| crystal | space group | system | experimental value | theory | result |
|---|---|---|---|---|---|
| SrPt2Cu3 | P6/mmm | - | - | LDA | DOS near E_F (about ±0.2 eV) 0.396 states/eV per atom |
| Ag8 Al1 | I4/mmm | (110) biaxial strain, ε = -3% | - | r²SCAN | DOS near E_F (about ±0.2 eV) 0.262 states/eV per atom; average in-plane normal stress (+ tensile, − compressive) -3.110 GPa |
| Li4CuSi | P4/mmm | on the lattice of Au4CuSi | - | GGA-PBEsol | DOS near E_F (about ±0.2 eV) 0.382 states/eV per atom; free-carrier plasma energy averaged over all directions 3.664 eV; bare in-plane plasma frequency ω_p,ab 4.026 eV; c-axis unscreened plasma energy 2.803 eV; (ρλ)_avg over directions 18.86 10⁻¹⁶ Ω m²; bulk resistivity × MFP, basal plane 16.00 10⁻¹⁶ Ω m² |
| Co1 Zn3 | I4/mmm | - | - | GGA-PBEsol | DOS near E_F (about ±0.2 eV) 0.548 states/eV per atom; average v_F 3.757 10⁵ m/s |
| LiO8 | Cm | at 6 GPa | - | BEEF-vdW | DOS near E_F (about ±0.2 eV) 0.302 states/eV per atom |
| Ir1 Mo3 Ti4 | Pmmm | - | - | HISS | DOS near E_F (about ±0.2 eV) 0.957 states/eV per atom |
| Ga2Al2AsSb3 | P3m1 | -2% biaxial strain in the (11-20) plane | - | GGA-PBEsol | DOS near E_F (about ±0.2 eV) 0.034 states/eV per atom; E_strain 7.807 meV/atom; average in-plane normal stress (+ tensile, − compressive) -2.307 GPa |
| PtCu2Al | P4/mmm | - | - | r²SCAN | DOS near E_F (about ±0.2 eV) 0.374 states/eV per atom; average v_F 6.976 10⁵ m/s; free-carrier plasma energy averaged over all directions 6.856 eV; bare in-plane plasma frequency ω_p,ab 7.331 eV; c-axis unscreened plasma energy 5.792 eV; (ρλ)_avg over directions 8.601 10⁻¹⁶ Ω m² |
| Fe1 La3 Sn1 | P4mm | - | - | GGA-PBEsol | DOS near E_F (about ±0.2 eV) 0.560 states/eV per atom |
| V2CuSi | P4/mmm | on the lattice of V2CuAl | - | r²SCAN | DOS near E_F (about ±0.2 eV) 0.507 states/eV per atom; free-carrier plasma energy averaged over all directions 4.723 eV; bare in-plane plasma frequency ω_p,ab 5.081 eV; c-axis unscreened plasma energy 3.910 eV; (ρλ)_avg over directions 11.40 10⁻¹⁶ Ω m²; bulk resistivity × MFP, basal plane 10.03 10⁻¹⁶ Ω m² |
| Al2 Au1 Ti3 | P4/mmm | using the Ti₃CuAl₂ cell parameters | - | HSE | DOS near E_F (about ±0.2 eV) 0.638 states/eV per atom |
| Fe1 Hf1 Ni1 Si2 | I4̄m2 | uniaxial strain ∥ [001]: -1.6% | - | N12-SX | DOS near E_F (about ±0.2 eV) 0.256 states/eV per atom |
| Co1 Ni1 | Pm3̄m | - | Co1 Ni1 (alloy, Fm-3m): ordered moment 1.8 μB (for Co, neutron diffuse scattering) | r²SCAN+SOC | DOS near E_F (about ±0.2 eV) 1.123 states/eV per atom; largest local magnetic moment (spin contribution) 1.976 Bohr magnetons; maximum absolute site-resolved orbital moment m_orb 0.084 Bohr magnetons |
| Pd3Si | Pm-3m | - | - | r²SCAN | DOS near E_F (about ±0.2 eV) 0.281 states/eV per atom; average v_F 2.441 10⁵ m/s |
| C1 N1 Nb4 P2 | P3̄m1 | - | - | HSE12 | DOS near E_F (about ±0.2 eV) 0.329 states/eV per atom |
| Re1 W2 | Cmmm | - | - | WC | DOS near E_F (about ±0.2 eV) 0.729 states/eV per atom |
| Ru2 Ta1 W3 | Cmmm | - | - | LDA | DOS near E_F (about ±0.2 eV) 1.064 states/eV per atom |
| Au1 Cu1 Y1 | I4mm | - | - | r²SCAN+SOC | DOS near E_F (about ±0.2 eV) 0.355 states/eV per atom; average v_F 6.301 10⁵ m/s |
| CrIr3 | Pm-3m | +3% uniaxial strain along [111], other dimensions held | - | r²SCAN | DOS near E_F (about ±0.2 eV) 0.696 states/eV per atom; average v_F 5.728 10⁵ m/s; spin polarization near E_F 39.91 %; largest local magnetic moment (spin contribution) 2.525 Bohr magnetons; E_strain 23.99 meV/atom; stress along the uniaxial loading direction (positive for tension) 17.67 GPa |
| B6 Mg1 Ti2 | P6/mmm | - | - | LDA | DOS near E_F (about ±0.2 eV) 0.197 states/eV per atom |
| Ag1 Au1 | P4/nmm | - | - | WC | DOS near E_F (about ±0.2 eV) 0.303 states/eV per atom; average v_F 11.16 10⁵ m/s |
| SbB3N4 | P-4m2 | - | - | optB86b-vdW | DOS near E_F (about ±0.2 eV) 0.175 states/eV per atom |
| Au1 N1 Ta1 Zr2 | P4/mmm | - | - | r²SCAN | DOS near E_F (about ±0.2 eV) 0.482 states/eV per atom |
| Co1 Mo1 Pb1 Rh5 | Pmmm | - | - | r²SCAN | DOS near E_F (about ±0.2 eV) 0.720 states/eV per atom |